First-principles data

Calculations on tetragonal ordered Ge₀.₅Si₀.₅S₂ (112) (I4̄, tetragonal) with r2SCAN yield an E_surf of 0.62 J m-2.
Calculations on orthorhombic MnGe₂O₆ (Pbcn, orthorhombic) with r2SCAN yield a bulk modulus of 255 GPa.
Calculations on Ba2Sc8Mg7Zr16C19 (R-3m) with r2SCAN yield a bulk modulus of 80 GPa.
With r2SCAN, we obtain for triclinic GdGa₁₈B₅N₂₄ (120) (P1, triclinic) an E_surf of 1.62 J m-2.
Calculations on orthorhombic Ga₃Se₂S (Cmcm, orthorhombic) with r²SCAN+rVV10 yield a volume per atom of 23.6 Å³/atom.
Calculations on monoclinic BeB₁₂H₁₂ (C2/c, monoclinic) with HSEsol yield a calculated direct band gap of 7.03 eV, a ρ of 0.89 g/cm³ and a signed distance to the hull of all other phases (positive above) of -101 meV atom⁻¹.
With r2SCAN, we obtain for orthorhombic Li₄HfS₄ (Pnma, orthorhombic) a bulk modulus of 33 GPa.
With r2SCAN, we obtain for cubic Rh₄Hf₃Te₄ (310) (P4̄3m, cubic) (remark: may be polar) an E_surf of 1.31 J m-2.
Calculations on rhombohedral Sc₄Hf₃ZrFe₁₆ (R3m, rhombohedral) with r2SCAN yield a volume per atom of 14.6 Å³/atom.
Calculations on the (105) surface of BaMn2Bi2 (I4/mmm) with r²SCAN+rVV10 yield an E_surf of 0.63 J m-2.
Calculations on hydrogen at an interstitial site in tetragonal Nb₆BiTe (P4mm, tetragonal) with r2SCAN yield a change in total magnetization of the cell upon insertion of one H atom of 0.00 Bohr magnetons.
With HSEsol, we obtain for zinkosite (ZnSO₄) a ΔEf of -1.60 eV/atom. Experimentally, ZnSO4 (Pnma) has a formation enthalpy of -983 kJ/mol (powder, standard thermochemical table).